{"formula": "Lu3Pd2Ga9", "sg": "Immm", "case": "(123) surface", "xc": "r2SCAN meta-GGA", "surface energy [J/m2]": 1.10}
{"formula": "GdTeBr", "sg": "Pmmn", "xc": "r2SCAN meta-GGA", "largest atomic moment [μB]": 6.99, "magnetisation [T]": 0.00, "lead of parallel spins over the best other order [meV per magnetic atom]": -4}
{"formula": "Tb", "sg": "Fm-3m", "case": "(100) surface", "xc": "r2SCAN meta-GGA", "work function [eV]": 2.67, "observed": "Tb (P63/mmc): work function = 3 eV (quoted in a compiled table of the elements' work functions)"}
{"formula": "witherite (BaCO3)", "sg": "Pnma", "xc": "the study of doping limits (r2SCAN, against HSE06's band edges)", "p-type doping limit above the valence-band top [eV]": 0.27}
{"formula": "strontium indium oxide (Sr7In3O2)", "sg": "Cmmm", "xc": "r2SCAN meta-GGA", "remark": "the magnetic order is undecided", "largest atomic moment [μB]": 0.10, "magnetisation [T]": 0.01, "size of the spin polarisation at Fermi level [%]": 12}
{"formula": "Ca-Pd-Cu compound CaPdCu", "sg": "Imma", "xc": "r2SCAN+rVV10", "volume [Å³/atom]": 17.4}
{"formula": "MgNbPt2", "sg": "P4/mmm", "xc": "r2SCAN meta-GGA", "elongation of the equilibrium shape": 1, "flatness of the equilibrium shape": 1.15, "mean surface energy of the equilibrium shape [J/m²]": 1.90, "formation energy of a 5 nm particle [eV per atom]": -0.570, "sphericity of the equilibrium shape": 0.94}
{"formula": "calcium vanadium oxide (CaV3O8)", "sg": "P21/m", "xc": "r2SCAN+U", "bulk modulus [GPa]": 54}
{"formula": "GeSi3", "sg": "P-4m2", "xc": "an optimally tuned hybrid (PBE-based, with a spin-orbit correction)", "calculated excess of the least direct gap over the band gap, by the optimally tuned hybrid [eV]": 0.28}
{"formula": "Sc-Pd-Au compound ScPd4Au4", "sg": "I4/mmm", "xc": "r2SCAN meta-GGA", "shear modulus [GPa]": 51, "Young's modulus [GPa]": 139}
{"formula": "B20 SiTc(100) surface", "xc": "r2SCAN meta-GGA", "work function [eV]": 4.50}
{"formula": "Ba-Cd-Tl compound BaCdTl3", "sg": "I4mm", "xc": "r2SCAN meta-GGA", "bulk modulus [GPa]": 32}